Computed values

LaRu3Si2 (space group P6/mmm), +2% biaxial strain in the (10-10) plane | r²SCAN | N(E) within ~0.2 eV of EF: 0.909 states/eV per atom
ScCu2AlO4 (space group P2/m) | GGA-PBE | εs: 12.5
AuCuSn2 (space group P-3m1) | PET-OMat-S (machine-learned potential) | ΔEf: -0.12 eV atom⁻¹
Ir2NiCuAl4 (space group Cmmm) | GGA-PBEsol | mean atomic volume: 12.9 Å³ per atom
fluorite TiO2 (space group Fm-3m) | LAK | Poisson's ratio (Voigt–Reuss–Hill average): 0.324 [expt.: TiO2 (P42/mnm): Poisson's ratio = 0.28 (296 K, purity 99.6%, sample density 4.01 g/cm3)]
LaOI (space group P4/nmm) | GGA-PBEsol | lowest Γ-point phonon frequency excluding acoustic modes (imaginary reported as negative): 59.27 cm⁻¹ | average high-frequency dielectric constant: 4.926 | mean long-wavelength refractive index: 2.219 | signed birefringence (nε − nω): -0.158
Co2AgAu (space group P-6m2), +0.75% uniaxial strain along [1-100] | MACE-MPA-0 (machine-learned potential) | strain energy Es: 0.348 meV per atom | axial stress under uniaxial loading (tensile positive): 1.000 GPa
Sr2HfZrO6 (space group P4/mbm) | GGA-PBE (remark: doubtful: it includes the strain energy of another functional's geometry) | relative energy vs. I4/m ordering: 0.005 meV per atom
delafossite CuInO2 (space group R-3m), +0.5% biaxial strain in the (10-10) plane | PET-OMat-S (machine-learned potential) | mean atomic volume: 14.3 Å³ per atom [expt.: unstrained CuInO2 (R-3m): volume = 13.60 Å³/atom (diffraction)]
Al4Ga3As7 (space group R3m), +0.75% shear strain between [1-100] and [0001] | r²SCAN | calculated VBM–CBM gap: 1.22 eV
Co5Pt2Cu (space group P3m1), +1.5% biaxial strain in the (0001) plane, other dimensions held | GGA-PBEsol (remark: doubtful) | strain energy Es: 9.471 meV per atom
ZrSi3C3Sn (space group P3m1) | GGA-PBE | N(E) within ~0.2 eV of EF: 0.278 states/eV per atom